{"formula": "Bi2YO4I", "sg": "P4/mmm", "xc": "HSE06", "calculated least direct gap [eV]": 2.68, "calculated band gap with spin-orbit coupling [eV]": 1.74, "calculated least direct gap with spin-orbit coupling [eV]": 1.97}
{"formula": "VHfF6", "sg": "C2/m", "xc": "HSE06", "calculated least direct gap [eV]": 4.11, "calculated band gap with spin-orbit coupling [eV]": 3.97}
{"formula": "C8H8O5", "sg": "P-1", "xc": "r2SCAN+rVV10", "calculated least direct gap [eV]": 3.80}
{"formula": "MnH2Cl6", "sg": "C2/c", "xc": "HSE06", "calculated least direct gap [eV]": 1.86}
{"formula": "Cu2CeSr2Se5", "sg": "C2/m", "xc": "HSE06", "calculated least direct gap [eV]": 1.29, "calculated band gap with spin-orbit coupling [eV]": 0.95, "calculated least direct gap with spin-orbit coupling [eV]": 1.17}
{"formula": "UCe4O10", "sg": "I4/m", "xc": "HSE06", "calculated least direct gap [eV]": 0.29}
{"formula": "IrTlCsF6", "sg": "P312", "xc": "HSE06", "calculated least direct gap [eV]": 1.95}
{"formula": "V6PbO11", "sg": "Cc", "xc": "HSE06", "calculated least direct gap [eV]": 1.70, "calculated band gap with spin-orbit coupling [eV]": 1.64}
{"formula": "Cs3SiTe3", "sg": "C2/m", "xc": "HSE06", "calculated least direct gap [eV]": 2.73, "calculated band gap with spin-orbit coupling [eV]": 2.39, "calculated least direct gap with spin-orbit coupling [eV]": 2.57}
{"formula": "SrK3Rb3I8", "sg": "R-3m", "xc": "HSE06", "calculated least direct gap [eV]": 5.06, "calculated band gap with spin-orbit coupling [eV]": 4.71, "calculated least direct gap with spin-orbit coupling [eV]": 4.71}
{"formula": "TiRb2Cl4F2", "sg": "C2/m", "xc": "r2SCAN+rVV10", "calculated least direct gap [eV]": 2.49}
{"formula": "Ge3AsP2", "sg": "C2/m", "xc": "HSE06", "calculated least direct gap [eV]": 1.28, "calculated band gap with spin-orbit coupling [eV]": 1.12}
{"formula": "CsAu(N3)4", "sg": "C2/c", "xc": "r2SCAN", "calculated least direct gap [eV]": 1.84, "calculated band gap with spin-orbit coupling [eV]": 1.76}
{"formula": "HgBa2B2S6", "sg": "C2/m", "xc": "HSE06", "calculated least direct gap [eV]": 1.31, "calculated band gap with spin-orbit coupling [eV]": 1.17, "calculated least direct gap with spin-orbit coupling [eV]": 1.30}
{"formula": "Ag3PS4", "sg": "Pmn2_1", "xc": "GW (G0W0@r2SCAN)", "calculated least direct gap [eV]": 2.33, "quasiparticle weight at valence top": 0.77, "quasiparticle weight at conduction bottom": 0.80, "calculated band gap with spin-orbit coupling [eV]": 2.32, "calculated least direct gap with spin-orbit coupling [eV]": 2.32, "experiment": "band gap 2.43 eV (powder, diffuse reflectance), optical gap 2.43 eV (at room temperature, by diffuse reflectance)"}
{"formula": "Ni2La2O5", "sg": "P4_2/m", "xc": "HSE06", "calculated least direct gap [eV]": 3.32, "calculated band gap with spin-orbit coupling [eV]": 3.31}